Computed values

We ran r²SCAN on hexagonal Fe3GaGe2 in P6/mmm, No. 191 and found that its relative volume increase due to zero-point motion is 0.55 % of volume, its volume V at T = 300 K is 14.71 Å^3/atom, its density at 300 K is 7.20 g/cm^3, its bulk modulus K0 in the static approximation is 126 GPa, its bulk modulus B at 0 K is 123 GPa and its bulk modulus B at 300 K is 120 GPa. When rhombohedral Sr3CaIrO6 in R-3c, No. 167 is calculated with r²SCAN, the relative volume increase due to zero-point motion is 0.72 % of volume, the volume V at T = 300 K is 14.47 Å^3/atom, the density at 300 K is 6.17 g/cm^3, the bulk modulus K0 in the static approximation is 113 GPa, the bulk modulus B at 0 K is 110 GPa and the bulk modulus B at 300 K is 107 GPa. When cubic Ti4ON3 in Pm-3m, No. 221 is calculated with r²SCAN, the relative volume increase due to zero-point motion is 0.78 % of volume, the volume V at T = 300 K is 9.63 Å^3/atom, the density at 300 K is 5.38 g/cm^3, the bulk modulus K0 in the static approximation is 281 GPa, the bulk modulus B at 0 K is 274 GPa and the bulk modulus B at 300 K is 270 GPa. When orthorhombic YCoGe2 in Cmcm, No. 63 is calculated with r²SCAN, the relative volume increase due to zero-point motion is 0.41 % of volume, the volume V at T = 300 K is 17.70 Å^3/atom, the density at 300 K is 6.87 g/cm^3, the bulk modulus K0 in the static approximation is 113 GPa, the bulk modulus B at 0 K is 111 GPa and the bulk modulus B at 300 K is 109 GPa. We ran r²SCAN on antiperovskite Sc3InN and found that its relative volume increase due to zero-point motion is 0.57 % of volume, its volume V at T = 300 K is 17.87 Å^3/atom, its density at 300 K is 4.90 g/cm^3, its bulk modulus K0 in the static approximation is 113 GPa, its bulk modulus B at 0 K is 110 GPa and its bulk modulus B at 300 K is 109 GPa. In experiments on Sc3InN (Pm-3m), the volume is 17.60 Å³/atom (diffraction). When ZrCoSi in Pnma is calculated with r²SCAN, the relative volume increase due to zero-point motion is 0.45 % of volume, the volume V at T = 300 K is 14.90 Å^3/atom, the density at 300 K is 6.62 g/cm^3, the bulk modulus K0 in the static approximation is 159 GPa, the bulk modulus B at 0 K is 156 GPa and the bulk modulus B at 300 K is 153 GPa. When orthorhombic NiCu3 in Cmmm, No. 65 is calculated with r²SCAN, the relative volume increase due to zero-point motion is 0.58 % of volume, the volume V at T = 300 K is 11.28 Å^3/atom, the density at 300 K is 9.18 g/cm^3, the bulk modulus K0 in the static approximation is 179 GPa, the bulk modulus B at 0 K is 175 GPa and the bulk modulus B at 300 K is 169 GPa.